With r2SCAN, we obtain for V2TaNbO8 (space group Immm) (spins ferromagnetic) a net magnetic moment μ of 0.33 μB per atom.
In the lab, MgGeO3 (ilmenite, R-3) at ambient pressure shows a density of 4.97 g/cm³. With PBE, we obtain for MgGeO3 (magnesium metagermanate) (space group R32, No. 155) (at 8 GPa) a lattice constant a of 4.990 Å, a c-axis length of 13.32 Å, a calculated density of 5.027 g/cm^3, a mean distance to the closest neighbouring atom of 1.929 Å, a d_min(Mg–first shell) of 1.966 Å and a d_max from Mg to its first coordination shell of 2.159 Å.
With CHGNet 0.3.0 (machine-learned potential), we obtain for LaAu2 (space group P6/mmm) an average volume per atom of 24.6 Å³ per atom.
When Al0.75Ga0.25N (alloy, wurtzite, P63mc) is measured, the band gap is 5.25 eV (film, 300 K, deep-UV photoluminescence). With SCAN, we obtain for GaAl3N4 (space group P-43m) (-1% biaxial strain in the (001) plane) a computed minimum direct band gap of 3.965 eV.
Calculations on Zn2PH (space group P-6m2, No. 187) (at 6 GPa) with PET-MAD-S 1.6 (machine-learned potential) yield an average volume per atom of 14.9 Å³ per atom.
With LAK, we obtain for SrPbF4 (space group P4/nmm, No. 129) (remark: doubtful: it includes the strain energy of another functional's geometry) a formation enthalpy of -3.46 eV atom⁻¹.
With LDA, we obtain for Ga5ScN6 (space group R3, No. 146) an effective mass of electrons of 0.22 m_0.
With r2SCAN, we obtain for ZnCu2 (space group I4/mmm, No. 139) (biaxially strained by +2% in the (001) plane) (remark: without LO-TO splitting) a highest Γ-point phonon frequency of 199 cm-1.
When unstrained SiO2 (P41212) is measured, the volume is 14.36 Å³/atom (301 K, diffraction). Calculations on low cristobalite (silicon(IV) oxide) (ε_[110] = -1%, uniaxial) with non-SCC DFTB (tight binding) yield an average volume per atom of 13.4 Å³ per atom.
With PET-MAD-S 1.6 (machine-learned potential), we obtain for Ag2BiSn (space group P-6m2, No. 187) a bulk modulus B0 of 64 GPa.
With LDA, we obtain for LaCd4 (space group I4/mmm, No. 139) an electronic density of states near the Fermi level (within about 0.2 eV) of 0.727 states/eV per atom.
Calculations on TiTaRu2 (space group Fm-3m, No. 225) with PBE yield a mean carrier speed at the Fermi energy of 3.400 10⁵ m/s.